When GeCu2O4 (C2/c) (+1.2% uniaxial strain along [100]) is calculated with MACE-MPA-0+D3(BJ) (machine-learned potential) (remark: without LO-TO splitting), the ω_max(Γ) is 656 cm-1.

We ran PBEsol on NbNiAl₂ (Pmmn, No. 59) and found that its resistivity ρ at 300 K is 76 micro-ohm cm.

When LaFe₂C₂ (Fmmm, No. 69) is calculated with HSEsol, the calculated band gap is 0.0 eV.

When gallium(III) sulfide (Cm, No. 8) is calculated with LDA, the mean atomic volume is 22 Å³ per atom. When Ga2S3 (Cc) is measured, the volume is 21.34 Å³/atom (294 K, diffraction).

We ran r2SCAN on Lu₂InSn₃O₆ (C2/m, No. 12) (-2% (010) biaxial strain) (remark: doubtful) and found that its strain-induced change in total energy is 9.758 meV/atom.

When scandium(III) sulfide (P-3m1, No. 164) is calculated with rev-vdW-DF2, the ΔH_f is -2.0 eV atom⁻¹. When Sc2S3 (Fddd) is measured, the formation enthalpy is -1171.5 kJ/mol (298 K).

When Sc₂RuCu₂ (I4/mmm, No. 139) is calculated with PBEsol (remark: doubtful; without LO-TO splitting), the ω_max(Γ) is 301 cm-1.

When V5Pb (Cmmm) is calculated with PBEsol, the bulk elastic modulus is 173 GPa.